DFT results

Calculations on Ti3Ir3GeSi2 [P-6] (-2% biaxial strain in the (0001) plane) with PBEsol yield a unit cell dimension a of 6.202 angstrom, a unit cell dimension c of 3.826 angstrom, a calculated density of 11.06 g/cm3, an average nearest-neighbor distance ⟨d_NN⟩ of 2.459 angstrom, a minimum first-shell coordination distance d_min of Si of 2.339 angstrom and a first-shell Si bond distance (max.) of 2.637 angstrom.

With PBE, we obtain for an ultrathin sheet of plumbous bromide a unit cell dimension a of 4.481 angstrom, an average nearest-neighbor distance ⟨d_NN⟩ of 3.078 angstrom and a geometric thickness (center to center of the outermost atoms) of 3.334 angstrom.

With PBE, we obtain for monoclinic PtNi3Si4 [P21, #4] a unit cell dimension a of 5.327 angstrom, a b of 5.766 angstrom, a unit cell dimension c of 6.802 angstrom, a calculated density of 7.686 g/cm3, an average nearest-neighbor distance ⟨d_NN⟩ of 2.322 angstrom and an angle β between the conventional lattice vectors a and c of 90.22 degrees.

Calculations on monoclinic manganese thiophosphate [C2/m, #12] (ε_biax = -0.5% in the (001) plane) with rev-vdW-DF2 yield a unit cell dimension a of 5.963 angstrom, a b of 10.34 angstrom, a unit cell dimension c of 6.705 angstrom, a calculated density of 3.059 g/cm3, an average nearest-neighbor distance ⟨d_NN⟩ of 2.146 angstrom and a minimum first-shell coordination distance d_min of S of 2.042 angstrom. Experimentally, MnPS3 (monoclinic layered, C2/m) has a = 6.05, b = 10.52, c = 6.8 Å (powder, 300 K, diffraction, on the paper's own axes).

Calculations on CsKCl2 [R-3m] with PBEsol yield a unit cell dimension a of 4.626 angstrom, a unit cell dimension c of 22.97 angstrom, a calculated density of 2.842 g/cm3, an average nearest-neighbor distance ⟨d_NN⟩ of 3.232 angstrom, a minimum first-shell coordination distance d_min of K of 3.174 angstrom and a first-shell K bond distance (max.) of 3.174 angstrom.

Calculations on CuMnTi2F11 [C2/m] with PBE+U yield a unit cell dimension a of 8.893 angstrom, a b of 6.609 angstrom, a unit cell dimension c of 7.617 angstrom and an angle β between the conventional lattice vectors a and c of 117.0 degrees.

With PBE, we obtain for cubic Ba2ZrTiO6 [Fm-3m, #225] (external pressure of 5 GPa) a unit cell dimension a of 8.160 angstrom, a calculated density of 6.232 g/cm3, an average nearest-neighbor distance ⟨d_NN⟩ of 2.174 angstrom, a minimum first-shell coordination distance d_min of Ti of 1.982 angstrom, a first-shell Ti bond distance (max.) of 1.982 angstrom and a volumetric change of -2.946 %.

Calculations on SbBN2 [R3] with r2SCAN+D3(BJ) yield a unit cell dimension a of 4.784 angstrom, a unit cell dimension c of 28.34 angstrom, a calculated density of 4.272 g/cm3 and an average nearest-neighbor distance ⟨d_NN⟩ of 1.602 angstrom.

With r²SCAN, we obtain for GeSi3 [C2/m] (at 4 GPa) a unit cell dimension a of 12.71 angstrom, a b of 3.834 angstrom, a unit cell dimension c of 6.632 angstrom, a calculated density of 3.276 g/cm3, an average nearest-neighbor distance ⟨d_NN⟩ of 2.331 angstrom and a minimum first-shell coordination distance d_min of Ge of 2.355 angstrom.

Calculations on VZrCN [P4/mmm] with PBEsol (remark: doubtful) yield a unit cell dimension a of 3.148 angstrom, a unit cell dimension c of 4.310 angstrom, a calculated density of 6.539 g/cm3 and an average nearest-neighbor distance ⟨d_NN⟩ of 2.155 angstrom.

With PBEsol, we obtain for tetragonal YVAs2 [P4/mmm, #123] (ε_biax = +3% in the (001) plane) a unit cell dimension a of 3.978 angstrom, a unit cell dimension c of 5.399 angstrom, a calculated density of 5.629 g/cm3, an average nearest-neighbor distance ⟨d_NN⟩ of 2.700 angstrom, a minimum first-shell coordination distance d_min of Y of 2.700 angstrom and a first-shell Y bond distance (max.) of 2.813 angstrom.

Calculations on trigonal Cr2Ag5O6 [P-31m, #162] with PBE+U yield a unit cell dimension a of 5.580 angstrom and a unit cell dimension c of 6.253 angstrom.

Calculations on tetragonal Cs2NaInI6 [P4/mmm, #123] (external pressure of 1.5 GPa) with PBEsol yield a unit cell dimension a of 5.860 angstrom, a unit cell dimension c of 11.59 angstrom, a calculated density of 4.860 g/cm3, an average nearest-neighbor distance ⟨d_NN⟩ of 3.073 angstrom, a minimum first-shell coordination distance d_min of In of 2.761 angstrom and a first-shell In bond distance (max.) of 2.930 angstrom.

With PBE, we obtain for hexagonal CsBa2PCl2 [P-6m2, #187] a unit cell dimension a of 4.581 angstrom, a unit cell dimension c of 12.59 angstrom, a calculated density of 3.696 g/cm3 and an average nearest-neighbor distance ⟨d_NN⟩ of 3.334 angstrom.

Calculations on molybdic anhydride-II [P21/m, #11] (+0.8% [010] uniaxial strain) with rVV10 yield a unit cell dimension a of 3.936 angstrom, a b of 3.745 angstrom, a unit cell dimension c of 7.204 angstrom, a calculated density of 4.629 g/cm3, an average nearest-neighbor distance ⟨d_NN⟩ of 1.780 angstrom and a minimum first-shell coordination distance d_min of Mo of 1.692 angstrom. When MoO3 (P21/m) is measured, a = 3.954, b = 3.687, c = 7.095 Å (on the paper's own axes). When unstrained MoO3 (Pnma) is measured, the density is 4.7 g/cm³ (given as relative density).

Calculations on tetragonal Na2Zn2CSe [P4mm, #99] (-2.4% [001] uniaxial strain) with PBEsol yield a unit cell dimension a of 3.833 angstrom, a calculated density of 4.399 g/cm3, an average nearest-neighbor distance ⟨d_NN⟩ of 2.441 angstrom and an average Poisson strain of 0.052 %.